Ni₂GeO₄ (nickel orthogermanate) (No. 74) by r2SCAN+U -> largest atomic moment 1.70 μB, magnetisation 0.00 T, lead of parallel spins over the best other order -19 meV per magnetic atom; vs measured: Ni2GeO4 (cubic, Fd-3m): ordered moment 2.2 μB (for Ni, 4.2 K)
AlFe₇B₆ (No. 51) by DFT (r2SCAN) -> largest atomic moment 2.86 μB, magnetisation 1.34 T, size of the spin polarisation at Fermi level 23 %, lead of parallel spins over the best other order 6 meV per magnetic atom
MoRbS₂ (No. 11) by DFT (r2SCAN) -> largest atomic moment 1.54 μB, magnetisation 0.00 T, lead of parallel spins over the best other order -87 meV per magnetic atom
In₂Mn₆O₉ (No. 162) by r2SCAN+U -> largest atomic moment 4.17 μB, magnetisation 0.00 T, lead of parallel spins over the best other order -48 meV per magnetic atom
Al₇PtF₂₄ (No. 2) by DFT (r2SCAN) (remark: the magnetic order is undecided) -> largest atomic moment 0.57 μB, magnetisation 0.03 T, lead of parallel spins over the best other order 0.0 meV per magnetic atom
inverse spinel copper(II) gallate (No. 91) by hybrid DFT (HSE06) -> largest atomic moment 0.77 μB, magnetisation 0.00 T, lead of parallel spins over the best other order -7 meV per magnetic atom
Gd₂Si₂O₇ (gadolinium disilicate) (No. 2) by DFT (r2SCAN) (remark: the magnetic order is undecided) -> largest atomic moment 6.88 μB, magnetisation 0.00 T, lead of parallel spins over the best other order -1 meV per magnetic atom
ErCl2 (P63/mmc) by r2SCAN+D4 (remark: 4f moments left out) -> largest atomic moment 0.29 μB, magnetisation 0.00 T, lead of parallel spins over the best other order -5 meV per magnetic atom
CaV2O4 (I41/amd) by hybrid DFT (HSE06) -> largest atomic moment 1.55 μB, magnetisation 0.00 T, lead of parallel spins over the best other order -4 meV per magnetic atom; vs measured: CaV2O4 (low-temperature monoclinic distorted CaFe2O4 type, P21/c): ordered moment 1.3 μB (single crystal, for V, 4.2 K, zero-field 51V NMR)
WNb₁₁Ga₃MnO₃₆ (No. 1) by DFT (r2SCAN) (remark: the magnetic order is undecided) -> largest atomic moment 4.14 μB, magnetisation 0.09 T, lead of parallel spins over the best other order 0.0 meV per magnetic atom
CuIn₂AsF₁₄ (No. 2) by HSE06+D3 -> largest atomic moment 1.28 μB, magnetisation 0.00 T, lead of parallel spins over the best other order -135 meV per magnetic atom
ZnPd₅Ni₄Ti₂ (No. 123) by DFT (r2SCAN) (remark: the magnetic order is undecided) -> largest atomic moment 0.25 μB, magnetisation 0.06 T, size of the spin polarisation at Fermi level 58 %, lead of parallel spins over the best other order 1 meV per magnetic atom